Calculated properties

chalcopyrite AgInSe2 (I-42d), -3% uniaxial strain along [110] by HSE06 -> V/N 28.0 Å^3/atom [measured: unstrained AgInSe2 (I-42d): volume = 27.00 Å³/atom (diffraction)]